DFT results

When AlB2-type ScB2 (-0.5% uniaxial strain along [1-100]) is calculated with PBEsol, the mean density of states in a window of roughly ±0.2 eV centred on E_F is 0.307 states/eV per atom, the Fermi-surface average of v_F is 6.077 10⁵ m/s, the energy relative to the unstrained structure is 0.490 meV/atom and the uniaxial stress (tension positive) is -2.549 GPa.
We ran MACE-MPA-0 (machine-learned potential) on cubic Mn1 Mo1 (Pm-3m, cubic) and found that its ΔH_f is 0.11 eV atom⁻¹.
We ran WC on monoclinic Bi2 O5 Pb2 (P21/c, monoclinic) and found that its direction-averaged hole mass m_h (harmonic mean) is 1.171 m0.
We ran PBEsol on orthorhombic Cu2 S4 Sn1 Tl2 (Ibam, orthorhombic) (+2.4% biaxial strain in the (100) plane) and found that its cell parameter a is 5.073 Å, its b-axis length is 11.58 Å, its unit-cell parameter c is 13.68 Å, its mass per unit volume is 6.467 g/cm^3, its mean nearest-neighbour distance is 2.500 Å and its shortest S nearest-neighbour distance is 2.282 Å. Experimentally, Cu2 S4 Sn1 Tl2 (Ibam) has a = 5.379, b = 11.268, c = 13.413 Å (175 K, diffraction, on the paper's own axes).
We ran PBE on orthorhombic As1 B1 Ga1 Sb1 (Pmm2, orthorhombic) (+1.5% uniaxial strain along [100]) (remark: doubtful) and found that its mean density of states in a window of roughly ±0.2 eV centred on E_F is 0.051 states/eV per atom.
When hexagonal Mn3 Sn1 (P63/mmc, hexagonal) is calculated with r2SCAN (remark: doubtful: it includes the strain energy of another functional's geometry), the ΔH_f is 0.16 eV atom⁻¹.
We ran rSCAN on orthorhombic Ag3 Au1 Cu2 Sn2 (Amm2, orthorhombic) (-0.75% biaxial strain in the (001) plane) (remark: doubtful) and found that its energy relative to the unstrained structure is 0.394 meV/atom.
When layered perovskite Sr2RuO4 (I4/mmm, tetragonal) (+2% biaxial strain in the (100) plane) is calculated with PBE, the calculated VBM–CBM gap is 0.00 eV.
When RuCoAl2 (P4/mmm) is calculated with PBEsol, the Debye characteristic temperature from elastic data is 577.9 K.
We ran PBEsol on a 2D slab of In1 S3 Sb1 (on the lattice of InSbSe3) (remark: doubtful) and found that its electron affinity (EA) is 5.22 eV.
When tetragonal Cu1 In1 O6 V2 (P4/mmm, tetragonal) is calculated with PET-OMat-S (machine-learned potential), the mean atomic volume is 11.3 Å^3/atom.
We ran SevenNet-l3i5 (machine-learned potential) on monoclinic Al1 Ga1 In4 N6 (Cm, monoclinic) and found that its ΔH_f is -0.25 eV atom⁻¹.
We ran r2SCAN0 on rutile-type VF2 and found that its largest atomic spin magnetic moment is 2.738 μ_B.
We ran PBE on cubic ordered Ba0.5Sr0.5Hf0.5Zr0.5O3 (F-43m, cubic) (+2% biaxial strain in the (001) plane, other dimensions held) and found that its energy relative to the unstrained structure is 12.73 meV/atom and its average in-plane stress (tensile positive) is 6.932 GPa.
We ran r2SCAN+D3(BJ)-ATM on Sc2GeSiO7 (Cm) (remark: doubtful) and found that its direction-averaged hole mass m_h (harmonic mean) is 2.938 m0.
We ran LDA on moschelite (HgI) (I4/mmm) (+1.5% uniaxial strain along [100]) and found that its mean atomic volume is 32.1 Å^3/atom. As measured, unstrained HgI (I4/mmm) has a volume of 35.39 Å³/atom (diffraction).